DFT results

1. W2C3 (Cmcm, no. 63): DFT (PBEsol) V/N 9.4 Å^3/atom
2. Ba2CaMgCd2Sb2As2 (Cm, no. 8): hybrid DFT (HSE06) V/N 29.8 Å^3/atom
3. SbNbO4 (Cmc2_1, no. 36): hybrid DFT (HSE06) V/N 13.9 Å^3/atom; vs measured: SbNbO4 (Pna21): volume 13.47 Å³/atom (diffraction)
4. CoNiAlSi2 (P2/c, no. 13), 2:2 superlattice: SevenNet-l3i5 (machine-learned potential) V/N 12.7 Å^3/atom